GGA-PBE gives the (100) surface of In5P3As2 [I-4m2, #119] (6.4 Å film) a VBM depth below vacuum of 5.0 eV. DFT-LDA gives the (100) surface of NbNiAl2 [I-4m2, #119] (5.7 Å film) (remark: doubtful: it includes the strain energy of another functional's geometry) a surface energy of 2.3 J m-2. r2SCAN meta-GGA gives B20 NiSi [P213] an atomic volume of 11 Å^3/atom. In experiments on NiSi (Pnma), the volume is 12.15 Å³/atom (diffraction). r2SCAN meta-GGA gives the (100) surface of Hf4PdCd [C2/m, #12] (5.9 Å film) (remark: doubtful: it includes the strain energy of another functional's geometry) a surface energy of 2.9 J m-2. PBE+D3(BJ) predicts that the point defect Va_Se[0] (site 1 of 4) in NbW2MoSe8 [Pmm2, #25] (24-atom cell) (remark: doubtful) has a D(E) averaged from about 0.4 eV below to about 0.4 eV above E_F of 0.331 states/eV per atom. MACE-MPA-0 (machine-learned potential) predicts that the point defect O_N (site 4 of 4) in Ge2HfN4 [Cc, #9] (1 in 16) has a substitution energy of -2.0 eV. PET-OMat-S (machine-learned potential) predicts that Ge5Si9 [R3m] has a bulk modulus B of 75 GPa. GGA-PBE predicts that the point defect S_Mo[0] in ZrMoS4 [P-6m2, #187] (24-atom cell) (remark: doubtful: the average over energy may be far from the value at the Fermi level itself, and can even change the other way) has a D(E) averaged from about 0.4 eV below to about 0.4 eV above E_F of 0.357 states/eV per atom. PBE+D3(BJ) gives AlInO3 [R3c, #161] (remark: doubtful: it includes the strain energy of another functional's geometry) a formation energy per atom of -2.3 eV per atom. r2SCAN+D3(BJ) gives TaWMoS6 [P3m1, #156] a cell length a of 3.222 angstrom and a cell length c of 18.32 angstrom. PET-MAD-S 1.6 (machine-learned potential) gives a 2D slab of GeBiSbTe4 a formation energy per atom of -0.1 eV per atom. TPSS predicts that the (110) surface of rutile SnO2 (6.8 Å film) has a conduction band minimum below the vacuum level of 6.4 eV. In experiments on SnO2 (rutile, P42/mnm), the electron affinity is 4.5 eV (approximate, from conduction band minimum versus vacuum). GGA-PBEsol predicts that NiCuAl2 [P4/mmm, #123] has an atomic volume of 12 Å^3/atom. PBE+D3(BJ) gives a 2D slab of NbWMoS6 [Cm, #8] (2 layers) a vacuum work function of 5.9 eV. PBE+D3(BJ) gives As2SSe2 [Cm, #8] a mean interlayer spacing ⟨d⟩ of 6.561 angstrom. HSE06 hybrid DFT predicts that Mg2PbO4 [Fd-3m, #227] has a calculated band gap of 1.9 eV.